{"formula": "Cu2Cr", "sg": "I4/mmm, tetragonal", "xc": "GGA-PBEsol", "density of states within about 0.4 eV of the Fermi level [states/eV per atom]": 0.673, "shear modulus (Hill average) [GPa]": 40.53, "Young's modulus (Hill average) [GPa]": 111.3, "highest zone-centre vibration of the computed cell [cm⁻¹]": 262.4, "largest spin moment on one atom [μB]": 3.011, "Poisson's ratio (Hill average)": 0.373}
{"formula": "Co2N", "sg": "Pbcn, orthorhombic", "xc": "MGGAC", "density of states within about 0.4 eV of the Fermi level [states/eV per atom]": 0.925}
{"formula": "CaLaScCu6", "sg": "P6/mmm", "case": "on the lattice of CaLaGdCu6", "xc": "GGA-PBEsol", "density of states within about 0.4 eV of the Fermi level [states/eV per atom]": 0.675}
{"formula": "Co3RuSi8", "sg": "Cmmm, orthorhombic", "case": "at p = 4 GPa", "xc": "GGA-PBEsol", "density of states within about 0.4 eV of the Fermi level [states/eV per atom]": 0.398}
{"formula": "Sn2Fe5Si", "sg": "Cmmm, orthorhombic", "xc": "HSE06", "remark": "not the ground state", "density of states within about 0.4 eV of the Fermi level [states/eV per atom]": 0.367, "spin polarisation near the Fermi level [%]": -32.14, "largest spin moment on one atom [μB]": 3.055}
{"formula": "PbO2", "sg": "Pnma, orthorhombic", "xc": "BEEF-vdW", "remark": "doubtful: the average over energy may be far from the value at the Fermi level itself, and can even change the other way", "density of states within about 0.4 eV of the Fermi level [states/eV per atom]": 0.585}
{"formula": "BiGa2Ag3Se6", "sg": "C2/m, monoclinic", "case": "at the lattice parameters of Ag3InGa2Se6", "xc": "BEEF-vdW", "density of states within about 0.4 eV of the Fermi level [states/eV per atom]": 0.165}
{"formula": "NiPd4", "sg": "R-3m, rhombohedral", "case": "without spin polarization", "xc": "r²SCAN", "density of states within about 0.4 eV of the Fermi level [states/eV per atom]": 1.771, "energy relative to the ferromagnetic start [meV per Ni atom]": 381.0}
{"formula": "CMn2", "sg": "C2/m, monoclinic", "case": "↑↓↑↓ spin order", "xc": "HSE06", "density of states within about 0.4 eV of the Fermi level [states/eV per atom]": 0.322, "spin polarisation near the Fermi level [%]": 7.25, "largest spin moment on one atom [μB]": 2.829}
{"formula": "Sn3TaSe8", "sg": "P-3m1, trigonal", "xc": "LDA", "density of states within about 0.4 eV of the Fermi level [states/eV per atom]": 0.225}
{"formula": "BiSnAg2Au2", "sg": "Cmcm, orthorhombic", "xc": "PBEsol+D3(BJ)", "density of states within about 0.4 eV of the Fermi level [states/eV per atom]": 0.356}
{"formula": "Ni5AgCu4Sb2", "sg": "Cm", "xc": "HSE06", "density of states within about 0.4 eV of the Fermi level [states/eV per atom]": 0.342}
{"formula": "Cr4LaSe8", "sg": "R-3m, rhombohedral", "case": "collinear AFM, moments changing sign from one (10-10) plane to the next", "xc": "LAK", "density of states within about 0.4 eV of the Fermi level [states/eV per atom]": 0.329, "largest spin moment on one atom [μB]": 3.001}
{"formula": "Ni3CoCa2", "sg": "C2/m, monoclinic", "case": "+1.2% [010] uniaxial strain", "xc": "HSE12", "density of states within about 0.4 eV of the Fermi level [states/eV per atom]": 0.239, "spin polarisation near the Fermi level [%]": -2.26, "largest spin moment on one atom [μB]": 1.874}
{"formula": "Sc5LaSiSe3S2", "sg": "Cm, monoclinic", "xc": "r²SCAN", "density of states within about 0.4 eV of the Fermi level [states/eV per atom]": 0.460}
{"formula": "NiVAs", "sg": "Pnma, orthorhombic", "case": "uniaxially strained by +3% along [100], zero transverse strain", "xc": "r²SCAN", "density of states within about 0.4 eV of the Fermi level [states/eV per atom]": 0.620, "energy relative to the unstrained cell [meV/atom]": 8.419, "uniaxial stress, positive in tension [GPa]": 6.877}
{"formula": "NbVSr2O6", "sg": "C2/m, monoclinic", "case": "collinear AFM, moments changing sign from one (010) plane to the next", "xc": "GGA-PBEsol", "density of states within about 0.4 eV of the Fermi level [states/eV per atom]": 0.301, "energy relative to the ferromagnetic start [meV per V atom]": -29.82}
{"formula": "Al5Ru6Ti", "sg": "Cmmm, orthorhombic", "xc": "optPBE-vdW", "density of states within about 0.4 eV of the Fermi level [states/eV per atom]": 0.766}
{"formula": "CaFe4Sb12", "sg": "Im-3", "case": "spins ferromagnetic", "xc": "SCAN", "density of states within about 0.4 eV of the Fermi level [states/eV per atom]": 0.391, "spin polarisation near the Fermi level [%]": -81.54, "largest spin moment on one atom [μB]": 0.732}
{"formula": "NbMoSeTe3", "sg": "P-6m2", "case": "-2.25% uniaxial strain along [1-100]", "xc": "HSE06", "density of states within about 0.4 eV of the Fermi level [states/eV per atom]": 0.439}
{"formula": "La3Au3Al4Ga2", "sg": "Cm", "case": "+5.4% shear strain between [001] and [010]", "xc": "v2-sregTM", "density of states within about 0.4 eV of the Fermi level [states/eV per atom]": 0.514}
{"formula": "MgZr2Pt4Zn", "sg": "R-3m", "case": "R-3m order with 100% unlike pairs", "xc": "r²SCAN+SOC", "density of states within about 0.4 eV of the Fermi level [states/eV per atom]": 0.503}
{"formula": "Mo5W2Ta", "sg": "I4/mmm, tetragonal", "xc": "TPSS", "density of states within about 0.4 eV of the Fermi level [states/eV per atom]": 0.490}
{"formula": "TiMoHf2O8", "sg": "C222, orthorhombic", "xc": "LDA", "density of states within about 0.4 eV of the Fermi level [states/eV per atom]": 0.308, "spin polarisation near the Fermi level [%]": 63.41, "largest spin moment on one atom [μB]": 1.206}
{"formula": "W3NbS4Se4", "sg": "Imm2, orthorhombic", "xc": "GFN1-xTB (tight binding)", "density of states within about 0.4 eV of the Fermi level [states/eV per atom]": 0.385}
{"formula": "SnMnS4", "sg": "P2/m, monoclinic", "case": "without spin polarization", "xc": "BEEF-vdW", "density of states within about 0.4 eV of the Fermi level [states/eV per atom]": 1.011}
{"formula": "Nb6Pt7", "sg": "R-3m", "xc": "AM05", "density of states within about 0.4 eV of the Fermi level [states/eV per atom]": 0.855}
{"formula": "FeF2", "sg": "I4/mmm, tetragonal", "xc": "LDA", "density of states within about 0.4 eV of the Fermi level [states/eV per atom]": 0.925, "largest spin moment on one atom [μB]": 3.512, "measured": "FeF2 (rutile, P42/mnm): ordered moment 3.93 μB (single crystal, for Fe, high-energy nonresonant magnetic x-ray diffraction)"}
{"formula": "Ga2Te3", "sg": "Fddd, orthorhombic", "case": "at the lattice parameters of Sc2Te3", "xc": "GGA-PBEsol", "density of states within about 0.4 eV of the Fermi level [states/eV per atom]": 0.438}
{"formula": "Co2P", "sg": "Fm-3m, cubic", "xc": "MS0", "density of states within about 0.4 eV of the Fermi level [states/eV per atom]": 0.430}
{"formula": "Ti4CoNi3", "sg": "P-1", "case": "P-1 order with 38% unlike pairs", "xc": "HSE06", "density of states within about 0.4 eV of the Fermi level [states/eV per atom]": 0.496}
{"formula": "Hf3WSc3N8", "sg": "R-3m, rhombohedral", "xc": "MVS", "density of states within about 0.4 eV of the Fermi level [states/eV per atom]": 0.276}